{"formula": "Ge1 Sb2 Te4", "sg": "R-3m", "case": "neutral vacancy on the Te sublattice (next to 3 Ge and 3 Te), 28-atom host supercell", "xc": "LAK", "mean density of states in a window of roughly ±0.4 eV centred on E_F [states/eV per atom]": 0.448}
{"formula": "ThCr2Si2-type ScCo2Si2", "case": "Pt substituting for Co, 1 of 10 replaced", "xc": "PBE", "mean density of states in a window of roughly ±0.4 eV centred on E_F [states/eV per atom]": 0.539}
{"formula": "Hf3TaNb2N6", "sg": "P3m1", "xc": "vdW-DF-C09", "mean density of states in a window of roughly ±0.4 eV centred on E_F [states/eV per atom]": 0.304}
{"formula": "Cd1 Pd7 Si4", "sg": "Cm", "case": "two widely spaced dopants", "xc": "r2SCAN", "remark": "doubtful: the cells may differ in a second way, such as a distortion that only some of them made, so their differences needn't come from the stated change", "mean density of states in a window of roughly ±0.4 eV centred on E_F [states/eV per atom]": 0.295, "pair association energy (negative favors association) [eV]": -1.009}
{"formula": "Al3 N2 P1", "sg": "P3m1", "case": "C substituting for N (site 4 of 4), 25% C-doped", "xc": "MS2", "mean density of states in a window of roughly ±0.4 eV centred on E_F [states/eV per atom]": 0.121}
{"formula": "C3 N1 Ti4", "sg": "Pm-3m", "xc": "PBEsol", "mean density of states in a window of roughly ±0.4 eV centred on E_F [states/eV per atom]": 0.227, "polycrystalline shear modulus in the Voigt-Reuss-Hill approximation [GPa]": 207.9, "VRH Young's modulus [GPa]": 499.3, "maximum zone-centre phonon frequency ω_max of the modelled cell [1/cm]": 606.1, "E_mix (ref. TiN and TiC, both Fm-3m) [meV atom⁻¹]": -33.85, "Poisson's ratio ν_H in the Hill approximation": 0.201}
{"formula": "Al12 W1", "sg": "Im-3", "xc": "AM05", "mean density of states in a window of roughly ±0.4 eV centred on E_F [states/eV per atom]": 0.332}
{"formula": "Mo1 Re1 S2 Te2", "sg": "Imm2", "xc": "r2SCAN", "mean density of states in a window of roughly ±0.4 eV centred on E_F [states/eV per atom]": 0.377}
{"formula": "Co1 Ir2 Pd1 Si8", "sg": "Cmmm", "xc": "r2SCAN+rVV10", "mean density of states in a window of roughly ±0.4 eV centred on E_F [states/eV per atom]": 0.255}
{"formula": "ZrWSi", "sg": "P-62m", "xc": "PBEsol", "mean density of states in a window of roughly ±0.4 eV centred on E_F [states/eV per atom]": 0.803}
{"formula": "IrPtPd2Si4", "sg": "Pm", "xc": "LDA", "mean density of states in a window of roughly ±0.4 eV centred on E_F [states/eV per atom]": 0.236}
{"formula": "Al4 Cu1 Ni1 Pt2", "sg": "Amm2", "xc": "PBEsol", "mean density of states in a window of roughly ±0.4 eV centred on E_F [states/eV per atom]": 0.297}
{"formula": "C2 Ge3 Si3 Sn2", "sg": "Cm", "case": "Sb substituting for Sn (4-fold site), 1 of 6 replaced", "xc": "PBEsol", "mean density of states in a window of roughly ±0.4 eV centred on E_F [states/eV per atom]": 0.213}
{"formula": "Mn1 Nb1 P1", "sg": "Pnma", "xc": "RPBE", "mean density of states in a window of roughly ±0.4 eV centred on E_F [states/eV per atom]": 0.803, "spin polarisation in the vicinity of the Fermi level [%]": -39.74, "highest spin magnetic moment among all atomic sites [μ_B]": 1.065, "measured": "ordered moment = 1.2 μB (for Mn)"}
{"formula": "2Ha-TaSe2", "case": "neutral O interstitial defect, 24-atom host supercell", "xc": "rev-vdW-DF2", "mean density of states in a window of roughly ±0.4 eV centred on E_F [states/eV per atom]": 0.462}
{"formula": "PbCdTe2", "sg": "R-3m", "case": "In substituting for Pb, 1 in 7", "xc": "r2SCAN", "mean density of states in a window of roughly ±0.4 eV centred on E_F [states/eV per atom]": 0.142}
{"formula": "Mo6 Ni1 Ru1", "sg": "Pm-3", "case": "Mn substituting for Ni, 1 of 4 replaced", "xc": "PBEsol", "mean density of states in a window of roughly ±0.4 eV centred on E_F [states/eV per atom]": 1.082, "spin polarisation in the vicinity of the Fermi level [%]": 3.80, "total spin magnetic moment of the cell [μ_B]": 0.927, "highest spin magnetic moment among all atomic sites [μ_B]": 1.818}
{"formula": "Nb1 S4 W1", "sg": "P-6m2", "case": "Sb substituting for S (next to 3 Nb), 6.25% Sb-doped", "xc": "GFN1-xTB (tight binding)", "mean density of states in a window of roughly ±0.4 eV centred on E_F [states/eV per atom]": 0.586}
{"formula": "CoNb3S6", "sg": "P6322", "xc": "LAK", "mean density of states in a window of roughly ±0.4 eV centred on E_F [states/eV per atom]": 0.308}
{"formula": "Al1 Li2 Pd1", "sg": "F-43m", "xc": "MS2", "remark": "doubtful", "mean density of states in a window of roughly ±0.4 eV centred on E_F [states/eV per atom]": 0.376}
{"formula": "Al2 Mn1 Ni3", "sg": "P4/mmm", "case": "Ga substituting for Ni (next to 8 Al), 1 of 12 replaced", "xc": "PBEsol", "mean density of states in a window of roughly ±0.4 eV centred on E_F [states/eV per atom]": 0.533, "spin polarisation in the vicinity of the Fermi level [%]": -15.57, "total spin magnetic moment of the cell [μ_B]": 16.48, "highest spin magnetic moment among all atomic sites [μ_B]": 3.318}
{"formula": "PtCoO2 delafossite", "case": "at a (0001) biaxial strain of -2.25%, indices referred to the ordered structure's axes", "xc": "PW91+U", "mean density of states in a window of roughly ±0.4 eV centred on E_F [states/eV per atom]": 0.213}
{"formula": "As1 Sb1", "sg": "R3m", "case": "neutral vacancy on the As sublattice, 32-atom host supercell", "xc": "LDA", "mean density of states in a window of roughly ±0.4 eV centred on E_F [states/eV per atom]": 0.296}
{"formula": "Ni2Cu3Al5", "sg": "Cm", "case": "Co substituting for Ni (12-fold site), 16.7% Co", "xc": "PBE+rVV10L", "mean density of states in a window of roughly ±0.4 eV centred on E_F [states/eV per atom]": 0.325}